DFT results

trigonal VAlBi (P3_112); GGA-PBE; length of lattice vector a 5.195 Å; lattice parameter c 7.244 Å; density 8.441 g/cm3; average nearest-neighbour interatomic distance 2.824 Å; shortest interatomic distance d_min 2.806 Å
rhombohedral GePbCSn (R3m), substitutional Ga on the Ge site, dopant: Ga, 25%; rev-vdW-DF2; length of lattice vector a 4.015 Å; lattice parameter c 20.74 Å; average of the 4 shortest interatomic distances from the doping site 2.641 Å; change in average atomic volume -0.469 %
rhombohedral Sc2In2GaN5 (R3m); GGA-PBEsol; length of lattice vector a 3.187 Å; lattice parameter c 38.70 Å
MgCdTe2 (R3m); r²SCAN; length of lattice vector a 4.607 Å; lattice parameter c 22.50 Å; density 4.720 g/cm3; average nearest-neighbour interatomic distance 2.808 Å; shortest interatomic distance d_min 2.797 Å
monoclinic Mg2Zn3SeTe4 (Cm); GGA-PBE; length of lattice vector a 7.607 Å; b 4.392 Å; lattice parameter c 18.22 Å
orthorhombic NiGe; GGA-PBEsol; length of lattice vector a 5.317 Å; b 3.439 Å; lattice parameter c 5.735 Å; density 8.319 g/cm3; average nearest-neighbour interatomic distance 2.322 Å; shortest interatomic distance d_min 2.322 Å [observed: a = 5.381, b = 3.428, c = 5.811 Å (diffraction, on the paper's own axes)]
InGa3AlBP6 (P1), Ge substituting for P (site 5 of 6), 1 in 24; r²SCAN; length of lattice vector a 5.438 Å; b 6.550 Å; lattice parameter c 7.555 Å; average of the 4 shortest interatomic distances from the doping site 2.423 Å; change in average atomic volume 0.456 %
monoclinic Hg3S2Se (C2), substitutional P on the S site, substituted fraction x = 1/8; PBE+D3(BJ); length of lattice vector a 7.287 Å; b 4.138 Å; lattice parameter c 9.603 Å; average of the 2 shortest interatomic distances from the doping site 2.432 Å; change in average atomic volume -1.662 %